[DFT-PBEsol] rock-salt tin monoarsenide, at 4 GPa: length of lattice vector a = 5.624 Å, ρ = 7.232 g/cm3, average nearest-neighbor distance = 2.812 Å, shortest Sn–neighbor distance in the first coordination shell = 2.812 Å, maximum first-shell Sn–neighbour separation r_max = 2.812 Å, volume strain ε_V = -4.751 % [measured: SnAs (cubic, Fm-3m) at ambient pressure: a = 5.692 Å]
[DFT-PBE] wurtzite mercury(II) telluride, (11-20) plane strained biaxially by +2.4%: length of lattice vector a = 4.762 Å, cell length c = 7.903 Å, ρ = 7.186 g/cm3, average nearest-neighbor distance = 2.898 Å, shortest Hg–neighbor distance in the first coordination shell = 2.898 Å, maximum first-shell Hg–neighbour separation r_max = 2.930 Å [measured: unstrained HgTe (zincblende, F-43m): density = 8.08 g/cm³]
[DFT-PBE] GaAlAsSb (space group No. 25): length of lattice vector a = 4.230 Å, lattice parameter b = 4.238 Å, cell length c = 5.980 Å, ρ = 4.545 g/cm3, average nearest-neighbor distance = 2.559 Å, shortest Al–neighbor distance in the first coordination shell = 2.521 Å
[DFT-PBEsol] In2Ga2AlN5 (space group No. 44), (001) plane strained biaxially by +1%: length of lattice vector a = 3.316 Å, lattice parameter b = 16.62 Å, cell length c = 4.632 Å, ρ = 6.063 g/cm3, average nearest-neighbor distance = 1.973 Å, shortest Al–neighbor distance in the first coordination shell = 1.902 Å
[DFT-PBE] BeZn3O4 (space group No. 8): length of lattice vector a = 11.52 Å, lattice parameter b = 3.125 Å, cell length c = 5.453 Å, ρ = 5.120 g/cm3, average nearest-neighbor distance = 1.827 Å, β (conventional cell) = 117.2 °
[PBE+D3(BJ)] NbMo3S3Se2Te3 (space group No. 6), +2.25% uniaxial strain parallel to [100]: length of lattice vector a = 5.898 Å, lattice parameter b = 3.256 Å, cell length c = 13.10 Å, ρ = 6.724 g/cm3, average nearest-neighbor distance = 2.516 Å, shortest Se–neighbor distance in the first coordination shell = 2.522 Å
[DFT-PBEsol] disilicon dinitride oxide (Si2N2O) (space group No. 36), (001) plane strained biaxially by -4.5%: length of lattice vector a = 8.529 Å, lattice parameter b = 5.272 Å, cell length c = 4.897 Å, ρ = 3.022 g/cm3, average nearest-neighbor distance = 1.659 Å, shortest O–neighbor distance in the first coordination shell = 1.622 Å [measured: Si2N2O (Cmc21): a = 8.843, b = 5.473, c = 4.835 Å (on the paper's own axes); unstrained Si2N2O (Cmc21): density = 2.8 g/cm³ (theoretical (fully dense) density)]
[DFT-PBEsol] In2GeSiO7 (space group No. 8), -3% uniaxial strain parallel to [100]: length of lattice vector a = 6.402 Å, lattice parameter b = 8.869 Å, cell length c = 4.883 Å, ρ = 5.405 g/cm3, average nearest-neighbor distance = 1.765 Å, shortest In–neighbor distance in the first coordination shell = 2.085 Å